First-principles data

## Ni$_{4}$Ta$_{2}$O$_{9}$ (space group #60)
r2SCAN+U results
G: 80 GPa
tensile modulus: 209 GPa

## Cu4ZnSn (space group F-43m)
r2SCAN meta-GGA results
G: 54 GPa
tensile modulus: 142 GPa

## K$_{3}$C$_{4}$S (space group #164)
r2SCAN+rVV10 results
G: 25 GPa
tensile modulus: 62 GPa

## GdMnCoCu$_{3}$ (space group #38)
r2SCAN meta-GGA results
G: 56 GPa
tensile modulus: 142 GPa

## Mg$_{2}$MnAu$_{3}$Sb$_{3}$ (space group #44)
r2SCAN meta-GGA results
G: 27 GPa
tensile modulus: 74 GPa

## Sc$_{4}$InSe$_{6}$ (space group #63)
r2SCAN meta-GGA results
G: 31 GPa
tensile modulus: 77 GPa

## ordered Mg$_{2.25}$Zn$_{0.75}$N$_{2}$ (space group #123)
r2SCAN meta-GGA results
G: 31 GPa
tensile modulus: 82 GPa

## Nb$_{3}$Te$_{4}$ (space group #176)
r2SCAN+rVV10 results
G: 41 GPa
tensile modulus: 102 GPa

## Pb$_{2}$TiVO$_{6}$ (space group #107)
r2SCAN meta-GGA results
G: 46 GPa
tensile modulus: 113 GPa

## MgMn5O7F (space group R3m)
r2SCAN+U results
G: 51 GPa
tensile modulus: 136 GPa

## KCu$_{4}$Te$_{2}$S (space group #123)
DFT (PBEsol) results
G: 15 GPa
tensile modulus: 41 GPa

## Ag$_{2}$HgSiTe$_{4}$ (space group #7)
r2SCAN meta-GGA results
G: 15 GPa
tensile modulus: 39 GPa

## ScHf$_{4}$Ir$_{3}$Pt$_{2}$Sn$_{2}$Bi$_{2}$Te (space group #44)
r2SCAN meta-GGA results
G: 65 GPa
tensile modulus: 169 GPa

## HfPo$_{7}$O$_{16}$ (space group #15)
r2SCAN meta-GGA results
G: 47 GPa
tensile modulus: 106 GPa

## YAsSe (space group #62)
r2SCAN meta-GGA results
G: 52 GPa
tensile modulus: 128 GPa

## TlScS$_{2}$ (space group #194)
r2SCAN meta-GGA results
G: 31 GPa
tensile modulus: 79 GPa

## Cs$_{2}$Te$_{3}$ (space group #36)
DFT (PBEsol) results
G: 9 GPa
tensile modulus: 22 GPa

## Sc$_{3}$Hf$_{3}$Os$_{4}$Ir$_{2}$ (space group #164)
r2SCAN meta-GGA results
G: 112 GPa
tensile modulus: 286 GPa

## Be$_{8}$GeSi$_{2}$As$_{2}$Se$_{7}$ (space group #115)
r2SCAN meta-GGA results
G: 58 GPa
tensile modulus: 140 GPa

## LiYS$_{2}$ (space group #166)
r2SCAN meta-GGA results
G: 31 GPa
tensile modulus: 77 GPa

## Co$_{7}$Ni (space group #187)
r2SCAN meta-GGA results
G: 96 GPa
tensile modulus: 253 GPa

## Mg$_{4}$RhAu$_{6}$Ga$_{6}$ (space group #229)
DFT (PBEsol) results
G: 55 GPa
tensile modulus: 142 GPa

## KMnTe$_{2}$ (space group #119)
r2SCAN meta-GGA results
G: 9 GPa
tensile modulus: 23 GPa

## Pt$_{3}$Te$_{4}$ (space group #164)
r2SCAN+rVV10 results
G: 22 GPa
tensile modulus: 59 GPa

## TaRe$_{2}$Al (space group #225)
r2SCAN meta-GGA results
G: 109 GPa
tensile modulus: 288 GPa

## rock salt TbSb
r2SCAN+rVV10 results
G: 42 GPa
tensile modulus: 104 GPa

## BaMn2Ge2 (space group I4/mmm)
r2SCAN meta-GGA results
G: 46 GPa
tensile modulus: 109 GPa

## Sc2ZrC4 (space group P4/mmm)
DFT (PBEsol) results
G: 77 GPa
tensile modulus: 201 GPa

## PbGa4Ge3Sb4O24 (space group Pmm2)
r2SCAN meta-GGA results
G: 110 GPa
tensile modulus: 281 GPa

## ganomalite-type Ca$_{2}$Pb$_{3}$Si$_{3}$O$_{11}$
r2SCAN+rVV10 results
G: 35 GPa
tensile modulus: 86 GPa

## Ba$_{5}$Pd$_{4}$S (space group #71)
r2SCAN meta-GGA results
G: 17 GPa
tensile modulus: 43 GPa

## HgSe (space group #15)
r2SCAN+D4 results
G: 8 GPa
tensile modulus: 20 GPa
experiment: HgSe (F-43m): shear modulus 14.8 GPa (isotropic average of measured elastic constants)